We ran r²SCAN+rVV10 on NaZn4As3 (space group R-3m) and found that its calculated density is 5.33 g/cc, its E_hull (compound itself excluded from the hull) is -15 meV/atom and its E_coh per atom is 2.47 eV per atom. When NbLi3O4 (space group Pmn2_1, #31) is calculated with r²SCAN, the calculated density is 3.31 g/cc, the E_hull (compound itself excluded from the hull) is 21 meV/atom and the E_coh per atom is 5.42 eV per atom. We ran GGA-PBEsol on Rh3LaSi2 (space group P6/mmm, #191) and found that its E_form is -1.06 eV per atom. As measured, Al(OH)3 (P21/c) has a volume of 7.64 Å³/atom (diffraction). When Al(OH)3 (space group R-3c) is calculated with r²SCAN+rVV10, the V/N is 7.3 Å3/atom.